Simulation summary

Within r2SCAN, RbLiSO4 (P63, #173) (remark: doubtful) is found to have an orientationally averaged effective hole mass (harmonic average) of 3.674 m₀.

Experiment gives BeTe (F-43m) a band gap of 2.8 eV (indirect). Within HSEsol, wurtzite BeTe (P63mc) is found to have a calculated energy gap of 2.88 eV.

In the lab, GaP (F-43m) shows a band gap of 2.35 eV (an indirect gap, at 1.3 K). Within HSE06, GaP is found to have a calculated energy gap of 2.28 eV.

Measurements on unstrained NdS (NaCl type, Fm-3m) find a band gap of 0 eV (a metal, no gap). NdS (Fm-3m) (+2.4% uniaxial strain along [001]) was studied in HSE06, where its calculated energy gap equals 0.00 eV.

TaNbN2 (Imm2) (+1.6% biaxial strain in the (001) plane) was studied in PBE, where its N(E) within ~0.2 eV of EF equals 0.051 states/eV per atom, its E_strain equals 12.47 meV per atom and its direction-averaged in-plane stress σip (positive for tension) equals 11.26 GPa.

ordered Si0.5Ge0.5 (R-3m, #166) (+1% equibiaxial strain in (10-10)) was studied in LDA, where its lowest optical-branch frequency at the BZ center (negative for an imaginary mode) equals 83.83 1/cm.

Fe3Ni2 (C2/m, #12) (-0.75% strain applied along the [001] axis) was studied in MEAM (force field), where its atomic volume equals 11.6 Å³ per atom.

Within PBEsol, ordered Sr0.5Ca0.5Hf0.5Ti0.5O3 (I-4, #82) is found to have an enthalpy of formation of -3.37 eV per atom.

Within PBE, Rh3AgB4 (Pmm2, #25) (+1.5% strain applied along the [001] axis) is found to have a N(E) within ~0.2 eV of EF of 0.625 states/eV per atom.

Within r2SCAN, epsilon-FeSi (P213, #198) (+0.8% equibiaxial strain in (001)) is found to have a lowest optical-branch frequency at the BZ center (negative for an imaginary mode) of 226.5 1/cm.

NbRu (P-6m2, #187) (in the MoRu lattice) was studied in r2SCAN (remark: without LO-TO splitting), where its top zone-centre optical mode equals 237 1/cm.

When SrCoO3 (Pm-3m) is measured, the density is 5.605 g/cm³ (perovskite, from unit-cell volume) and a = 3.836 Å (cubic perovskite). Within PBEsol, perovskite SrCoO3 is found to have a theoretical density of 6.035 g/cm^3, an average nearest-neighbor distance of 2.040 Å, a cell parameter a of 3.769 Å and a ⟨d⟩ from the Co site to its 6 NNs of 1.884 Å.